First-principles data

Compound	Space group	System	Method	Remark	Calculated band gap [eV]	measured
TiSi2O6	C2, monoclinic	+0.5% biaxial strain in the (100) plane	HSE06 hybrid DFT	-	6.02	-
In3AlSb2P2	Amm2	-	PBEsol+D3	-	0.00	-
KCuO	F-43m, cubic	-	HSE06 hybrid DFT	-	0.86	-
Sn3MgO4	-	two-dimensional crystal	TPSS	-	2.81	-
Ga4P2SbAs	Cm	-1.2% biaxial strain in the (001) plane	DFT (PBEsol)	doubtful: the gap is so narrow that the bands may be crossed or inverted	0.04	-
Cu2CdTiS4	I-42m, tetragonal	-0.75% biaxial strain in the (110) plane	HSEsol	-	1.70	-
antifluorite lithium selenide	Fm-3m, cubic	-	HSE06@PBE	-	3.81	-
MgZnO2	P-6m2, hexagonal	-	PBEsol+D3(BJ)	-	1.22	Mg0.5Zn0.5O (alloy): band gap 4.5 eV (film)
AgIr3Ni2	P3m1, trigonal	-	DFT (PBE)	-	0.00	-
cubic cesium hexafluoroaluminate	-	+1% uniaxial strain along [110]	DFT-LDA	-	6.30	-
In3GaAsSb3	Cm	+1.5% uniaxial strain along [100]	DFT (PBEsol)	-	0.00	-
3R-molybdenum diselenide	-	+1.5% biaxial strain in the (0001) plane	r2SCAN0	-	1.91	MoSe2 (3-layer polytype, R3m): optical gap 1.51 eV (nanostructure, 2 layers, photoluminescence)